Computed values

crystal & symmetry & case & functional & volume [Å3/atom] & measured \\
\hline
C1 Cr2 La1 Si2 & P4/mmm & under uniaxial strain of -1% in the [001] direction & PBEsol & 14.0 & - \\
η-Ti$_{3}$N$_{2}$ & - & - & SOGGA & 10.9 & - \\
MgTe & F-43m & - & PET-OMat-S (machine-learned potential) & 34.5 & MgTe (P63mc): volume = 33.00 Å³/atom (diffraction) \\
CaY2Au3 & P4/mmm & - & SCAN+rVV10 & 22.6 & - \\
As2 S1 Sc3 & Immm & pressurized to 20 GPa & HISS & 16.7 & - \\
Na2O & Fm-3m & - & LDA & 13.3 & volume = 14.25 Å³/atom (diffraction) \\
Hg1 Se2 Zn1 & P$\bar{4}$m2 & pressurized to 4.5 GPa & PET-MAD-S 1.6+D3(BJ) (machine-learned potential) & 23.9 & - \\
Ca3 S2 Te1 & P$\bar{3}$m1 & - & PET-OMAD-S+D3(BJ) (machine-learned potential) & 23.9 & - \\